DFT results

Q: What does r2SCAN+rVV10 give for Bi substituting for Sn in SnTe2 in I4/mmm (1 in 10)?
A: The lattice constant a is 4.385 Å, the c is 19.85 Å, the average distance from the impurity site to the 5 nearest atoms is 3.094 Å and the volume change per atom is 0.414 %.

Task: estimate the r²SCAN result for a gallium substitutional on iridium ($\mathrm{Ga_{Ir}}$) in IrAl$_{3}$ in P6$_{3}$/mmc (5.56% Ga doping).
Answer: lattice constant a 4.282 Å, c 7.726 Å, average distance from the impurity site to the 11 nearest atoms 2.758 Å and volume change per atom 0.289 %

Q: What does r²SCAN give for HgSnBi$_{2}$ in Fm$\bar{3}$m?
A: The lattice constant a is 7.724 Å, the calculated density is 10.62 g cm⁻³, the average nearest-neighbor distance is 3.345 Å and the shortest interatomic distance d$_{min}$ is 3.345 Å.

Task: estimate the r²SCAN result for a mercury substitutional on zinc ($\mathrm{Hg_{Zn}}$) (site 1 of 2) in Mg$_{3}$CdZn$_{2}$O$_{6}$ in Pmm2 (sublattice concentration 1/8).
Answer: lattice constant a 3.302 Å, cell parameter along the b axis 3.302 Å, c 13.97 Å, average distance from the impurity site to the 4 nearest atoms 2.236 Å and volume change per atom 1.692 %

Task: estimate the r²SCAN result for a carbon substitutional on boron ($\mathrm{C_{B}}$) in molybdenum iron boride in P4/mbm (sublattice concentration 1/12).
Answer: lattice constant a 5.760 Å, c 3.137 Å, average nearest-neighbor distance at the doped site 1.749 Å and volume change per atom -0.391 %

Task: estimate the r2SCAN+D3(BJ) result for a tantalum substitutional on molybdenum ($\mathrm{Ta_{Mo}}$) in WMoS$_{3}$Se in P$\bar{1}$ (sublattice concentration 1/4).
Answer: lattice constant a 3.227 Å, cell parameter along the b axis 5.589 Å, c 12.84 Å, average distance from the impurity site to the 6 nearest atoms 2.469 Å and volume change per atom 0.441 %

Task: estimate the r²SCAN result for Pb substituting for In (6-fold site) in MgIn2O4 in Imma (1 in 8).
Answer: lattice constant a 6.295 Å, cell parameter along the b axis 6.405 Å, c 8.904 Å, average distance from the impurity site to the 6 nearest atoms 2.264 Å and volume change per atom 2.285 %

Task: estimate the r²SCAN result for a rhodium substitutional on silicon ($\mathrm{Rh_{Si}}$) in Y$_{5}$Si$_{3}$ in P6$_{3}$/mcm (sublattice concentration 1/12).
Answer: lattice constant a 8.433 Å, c 6.397 Å, average distance from the impurity site to the 11 nearest atoms 3.170 Å and volume change per atom -0.255 %

Q: What does r²SCAN give for Cs2NaNbOF5 in I4mm?
A: The lattice constant a is 6.321 Å.

Task: estimate the HSE result for a selenium substitutional on oxygen ($\mathrm{Se_{O}}$) (site 4 of 6) in Ta$_{2}$GeO$_{6}$ in Cc (sublattice concentration 1/24).
Answer: lattice constant a 17.29 Å, cell parameter along the b axis 4.962 Å, c 5.645 Å, average distance from the impurity site to the 3 nearest atoms 2.469 Å and volume change per atom 5.976 %

Q: What does r²SCAN give for Sc$_{6}$ZrSe$_{8}$ in I4/mmm?
A: The lattice constant a is 7.672 Å and the c is 10.87 Å.

Task: estimate the r²SCAN result for Cd substituting for Zn (site 2 of 3) in Ca2Pt3PdZn4 in P-4m2 (1 in 16).
Answer: lattice constant a 4.173 Å, c 10.67 Å, average distance from the impurity site to the 4 nearest atoms 2.683 Å and volume change per atom 0.907 %

Task: estimate the r2SCAN+rVV10 result for a gallium substitutional on boron ($\mathrm{Ga_{B}}$) in h-boron nitride (12.5% Ga doping).
Answer: lattice constant a 2.557 Å, c 6.232 Å, average distance from the impurity site to the 3 nearest atoms 1.777 Å and volume change per atom -0.164 %

Q: What does r²SCAN give for TiFe2Al5 in I4/mmm?
A: The lattice constant a is 3.843 Å and the c is 15.27 Å.

Q: What does r²SCAN give for a silicon substitutional on phosphorus ($\mathrm{Si_{P}}$) (site 2 of 2) in Nb$_{2}$AsP in C2 (sublattice concentration 1/9)?
A: The lattice constant a is 4.819 Å, the cell parameter along the b axis is 11.61 Å, the c is 7.617 Å, the average distance from the impurity site to the 6 nearest atoms is 2.596 Å and the volume change per atom is 0.315 %.

Q: What does r²SCAN give for K substituting for Ba (4-fold site) in Ba5Ga2Sb in Fmmm (1 in 20)?
A: The lattice constant a is 12.39 Å, the cell parameter along the b axis is 12.40 Å, the c is 16.84 Å, the average distance from the impurity site to the 4 nearest atoms is 3.683 Å and the volume change per atom is 0.348 %.

Task: estimate the r²SCAN result for a bismuth substitutional on magnesium ($\mathrm{Bi_{Mg}}$) in magnesium aluminate spinel in Fd$\bar{3}$m (sublattice concentration 1/8).
Answer: lattice constant a 8.176 Å, average distance from the impurity site to the 4 nearest atoms 2.208 Å and volume change per atom 3.451 %

Task: estimate the HSE result for a tellurium substitutional on silicon ($\mathrm{Te_{Si}}$) in silica in P6$_{3}$22 (sublattice concentration 1/12).
Answer: lattice constant a 5.062 Å, c 8.814 Å, average distance from the impurity site to the 4 nearest atoms 2.003 Å and volume change per atom 2.350 %

Task: estimate the GGA-PBEsol result for Sr$_{3}$Pd$_{7}$Si$_{2}$ in C2/m.
Answer: lattice constant a 9.802 Å, cell parameter along the b axis 5.659 Å and c 8.740 Å

Task: estimate the r²SCAN result for a lithium substitutional on zinc ($\mathrm{Li_{Zn}}$) (site 1 of 2) in MgHgZn$_{2}$Te$_{4}$ in I$\bar{4}$ (sublattice concentration 1/8).
Answer: lattice constant a 6.349 Å, c 12.51 Å, average distance from the impurity site to the 4 nearest atoms 2.704 Å and volume change per atom 0.139 %

Task: estimate the r²SCAN result for nickel selenate in Cmcm.
Answer: lattice constant a 5.422 Å, cell parameter along the b axis 8.136 Å and c 6.303 Å
Measurements on NiSeO4 (Cmcm) find a = 5.406, b = 8.095, c = 6.351 Å (powder, X-ray and neutron diffraction, on the paper's own axes).

Task: estimate the GGA-PBEsol result for HfPdCu in P4/mmm.
Answer: lattice constant a 3.346 Å, c 8.360 Å, calculated density 12.37 g cm⁻³, average nearest-neighbor distance 2.727 Å and mean Pd–neighbor distance (10 nearest neighbors) 2.768 Å

Q: What does r²SCAN give for a platinum substitutional on aluminum ($\mathrm{Pt_{Al}}$) (site 2 of 2) in monocalcium aluminate in P2$_{1}$/m (25% Pt doping)?
A: The lattice constant a is 5.640 Å, the cell parameter along the b axis is 4.093 Å, the c is 6.991 Å, the average distance from the impurity site to the 6 nearest atoms is 2.047 Å and the volume change per atom is 9.602 %.

Q: What does r²SCAN give for Ba$_{2}$YFe$_{3}$O$_{8}$ in P4/mmm (remark: not the ground state)?
A: The lattice constant a is 3.908 Å and the c is 11.94 Å.
In the lab, it shows a = 3.917, c = 11.825 Å (295 K, neutron powder diffraction).

Q: What does GGA-PBEsol give for a lead substitutional on gallium ($\mathrm{Pb_{Ga}}$) in URhGa in P$\bar{6}$2m (16.7% Pb doping)?
A: The lattice constant a is 6.838 Å, the c is 4.055 Å, the average distance from the impurity site to the 12 nearest atoms is 3.025 Å and the volume change per atom is 3.378 %.

Task: estimate the r²SCAN result for Bi substituting for Te (site 3 of 7) in Cd3Zn4Te7 in P1 (1 in 14).
Answer: lattice constant a 4.390 Å, cell parameter along the b axis 7.712 Å, c 13.61 Å, average distance from the impurity site to the 4 nearest atoms 2.800 Å and volume change per atom 0.297 %

Task: estimate the r²SCAN result for Sc4Ir2Si in R-3m.
Answer: lattice constant a 4.533 Å, c 22.18 Å, calculated density 7.478 g cm⁻³, average nearest-neighbor distance 2.738 Å and shortest interatomic distance d$_{min}$ 2.708 Å

Q: What does HSE give for tetragonal scheelite BiVO4 in I41/a?
A: The lattice constant a is 5.110 Å, the c is 11.63 Å, the calculated density is 7.084 g cm⁻³, the average nearest-neighbor distance is 1.830 Å and the mean Bi–neighbor distance (8 nearest neighbors) is 2.456 Å.
In experiments on it, a = 5.147, c = 11.722 Å (tetragonal scheelite type). In experiments on BiVO4 (pucherite, Pbcn), the density is 6.57 g/cm³.

Q: What does r²SCAN give for VMo in Pm$\bar{3}$m?
A: The lattice constant a is 3.057 Å.

Task: estimate the r²SCAN result for a copper substitutional on manganese ($\mathrm{Cu_{Mn}}$) in MnIr$_{3}$ in P$\bar{6}$m2 (sublattice concentration 1/9).
Answer: lattice constant a 2.695 Å, c 8.524 Å, average distance from the impurity site to the 12 nearest atoms 2.648 Å and volume change per atom 0.331 %

Task: estimate the GGA-PBEsol result for MgCe2Ni2 in P4/mbm.
Answer: lattice constant a 7.446 Å, c 3.537 Å, calculated density 7.145 g cm⁻³, average nearest-neighbor distance 2.783 Å and shortest interatomic distance d$_{min}$ 2.719 Å
In the lab, it shows a = 7.596, c = 3.767 Å (X-ray diffraction).

Task: estimate the r²SCAN result for Y$_{2}$IrRh in P4/mmm.
Answer: lattice constant a 4.828 Å and c 3.420 Å